First-principles data

Cd$_3$SeTe$_2$ in Imm2 (+0.75% biaxial strain in the (001) plane) was studied in bond-order (force field), where its volume equals 31.9 A^3/atom. Ruddlesden-Popper Sr$_2$ZrO$_4$ in I4/mmm (-2.4% uniaxial strain along [001], other dimensions held) was studied in rigid-ion Morse (force field), where its energy difference ΔE with respect to the unstrained lattice equals 6.416 meV atom⁻¹ and its uniaxial stress (tension positive) equals -5.603 GPa. Fe$_2$ZrSi$_2$ (iron zirconium silicide) in I4/mmm was studied in PBEsol, where its bulk resistivity × MFP, c direction equals 9.275 10⁻¹⁶ Ω m². Within PBE, Pt$_8$Ge$_3$Si$_5$ in Pm (-0.5% biaxial strain in the (001) plane) is found to have a first-shell Si bond distance (max.) of 2.944 Å and a strain perpendicular to the (001) plane of 0.530 %. SnSiC$_2$ in P6$_3$mc (-1% uniaxial strain along [0001]) was studied in GW (G₀W₀@PBE), where its computed bandgap equals 1.77 eV. hexagonal trisodium antimonide (+3% uniaxial strain along [1-100], other dimensions held) was studied in PET-OMat-S (machine-learned potential), where its lowest optical-branch frequency at the BZ center (negative for an imaginary mode) equals 38.43 cm⁻¹. wurtzite GaSb in P63mc (-3% biaxial strain in the (10-10) plane, other dimensions held) was studied in PBEsol, where its computed bandgap equals 0.00 eV. When GaSb (P63mc) is measured, the band gap is 0.84 eV (nanostructure, monochromated valence EELS onset). Within PBE, ScBSe3 in I-4m2 (+3% biaxial strain in the (001) plane) (remark: doubtful) is found to have a near-Fermi-level density of states (DOS, window half-width ≈ 0.2 eV) of 0.194 states/eV per atom. Within SevenNet-l3i5 (machine-learned potential), InPb$_2$BiO$_6$ (indium lead bismuth oxide) in Fm$\bar{3}$m is found to have a volume of 15.3 A^3/atom. Within PET-OMat-S (machine-learned potential), BiAlO3 in P63/mmc (on the lattice of InAlO3) is found to have a lowest optical-branch frequency at the BZ center (negative for an imaginary mode) of 63.81 cm⁻¹. Within PET-OMAD-S (machine-learned potential), Pt$_3$Hg intermetallic in Pm$\bar{3}$m is found to have a lowest optical-branch frequency at the BZ center (negative for an imaginary mode) of 102.8 cm⁻¹. Within PW91, CuZnSe$_2$ (copper zinc selenide) in R3m is found to have a near-Fermi-level density of states (DOS, window half-width ≈ 0.2 eV) of 0.493 states/eV per atom and an average band velocity magnitude at E$_F$ of 4.424 10⁵ m/s. Within r2SCAN, titanium disilicide in Fm$\bar{3}$m is found to have a near-Fermi-level density of states (DOS, window half-width ≈ 0.2 eV) of 0.699 states/eV per atom, an average band velocity magnitude at E$_F$ of 5.351 10⁵ m/s, a spin polarisation of the electronic states near the Fermi level of 31.46 % and a largest local spin magnetic moment μ$_{spin}$ of 0.525 Bohr magnetons. VOTe in Cmmm was studied in PET-OMat-S (machine-learned potential), where its volume equals 18.2 A^3/atom. Within PBE+D3(BJ), MoSeTe in P$\bar{3}$m1 is found to have a formation enthalpy of -0.45 eV per atom. Within PBE, HfNbP2 in P-3m1 (P-3m1 order with 25% unlike pairs) (remark: doubtful: it includes the strain energy of another functional's geometry) is found to have an E − E(P$\bar{6}$m2 ordering) of 10.72 meV atom⁻¹. Cd4S3Se in Amm2 (+3% uniaxial strain along [010], other dimensions held) was studied in PET-OMat-S (machine-learned potential), where its energy difference ΔE with respect to the unstrained lattice equals 5.805 meV atom⁻¹ and its uniaxial stress (tension positive) equals 2.248 GPa. KLiO8Cl2 in R-3m (at 5 GPa) was studied in PBEsol, where its volume equals 11.3 A^3/atom. Na$_4$AgF$_3$Br$_2$ in Immm (-2% uniaxial strain along [010]) was studied in PET-MAD-S 1.6+D3(BJ) (machine-learned potential), where its volume equals 17.6 A^3/atom. Within PBE, TaSiC$_2$ in P6$_3$mc (at 12 GPa) is found to have an a-axis length of 3.153 Å, a lattice parameter c of 10.93 Å, a mass density of 8.225 g/cm³, a mean NN distance of 1.931 Å, a shortest bond length from C to its first coordination sphere of 1.898 Å and a first-shell C bond distance (max.) of 2.135 Å. Within PBEsol, scandium orthoaluminate in R$\bar{3}$c (at 2 GPa) is found to have a volume of 9.3 A^3/atom. Experimentally, ScAlO3 (Pnma) at ambient pressure has a volume of 9.30 Å³/atom (diffraction). Within PET-MAD-S 1.6+D3(BJ) (machine-learned potential), InGaAlN$_3$ (indium gallium aluminum nitride) in P3m1 (+1.5% biaxial strain in the (0001) plane) is found to have a volume of 12.5 A^3/atom. Within PBE, chalcopyrite CdSiAs2 in I-42d (+4.5% biaxial strain in the (001) plane) is found to have an energy difference ΔE with respect to the unstrained lattice of 21.48 meV atom⁻¹ and a mean in-plane stress (negative in compression) of 2.932 GPa. AuScO$_2$ (gold scandium oxide) in P6$_3$/mmc (+3% biaxial strain in the (0001) plane, other dimensions held) was studied in revPBE, where its computed direct band gap equals 2.414 eV. Within GFN1-xTB (tight binding), Cu$_2$ClI in P3m1 is found to have a bulk modulus B$_0$ of 53 GPa. NdAlSi (neodymium aluminum silicide) in I4$_1$md (+1.5% biaxial strain in the (001) plane) was studied in PET-OMat-S (machine-learned potential), where its volume equals 22.2 A^3/atom. Within MS2, CuAlNBr in R3m is found to have a near-Fermi-level density of states (DOS, window half-width ≈ 0.2 eV) of 0.377 states/eV per atom and an average band velocity magnitude at E$_F$ of 3.240 10⁵ m/s. LaSc$_3$N$_4$ (lanthanum scandium nitride) in Cmmm (Imma order with 42% unlike pairs) was studied in HSE06+D3(BJ), where its E − E(Cmmm ordering) equals 0.000 meV atom⁻¹. Within MACE-MPA-0 (machine-learned potential), GaAlBN3 in P3m1 is found to have a bulk modulus B$_0$ of 198 GPa. A nanosheet of germanium was studied in r2SCAN, where its WF equals 4.88 eV. AgNO2 in Imm2 (-1.2% uniaxial strain along [100]) was studied in rVV10, where its volume equals 13.6 A^3/atom. When unstrained AgNO2 (Imm2) is measured, the volume is 14.10 Å³/atom (diffraction). Within PBE+U, V$_4$InO$_{10}$ (vanadium indium oxide) in C2/m is found to have a volume of 14.2 A^3/atom.